DFT results

formula & space group & system & method & result & observed \\
\hline
15R-ZnS & R3m & +3% biaxial strain in the (0001) plane & Stillinger-Weber (force field) & mean atomic volume 20.3 Å3/atom & unstrained ZnS (15-layer polytype, R3m): volume = 19.85 Å³/atom (diffraction) \\
Ir2Co3PtAl2 & Pmmm & - & PBEsol+DMFT & max. long-lived d moment (PM state) 0.744 Bohr magnetons; max. instantaneous d moment 1.609 Bohr magnetons; mass enhancement factor 1.806 & - \\
GaHgZr$_2$ & P4/mmm, tetragonal & - & DFT-r2SCAN & density 9.480 g/cm3; average nearest-neighbor distance 2.952 Å; length of lattice vector a 3.064 Å; unit-cell edge length c 8.450 Å; avg. NN distance at the Ga site (12 neighbors) 2.964 Å & - \\
Cd5Cu & P4/mmm & - & AM05 & calculated band gap 0.00 eV & - \\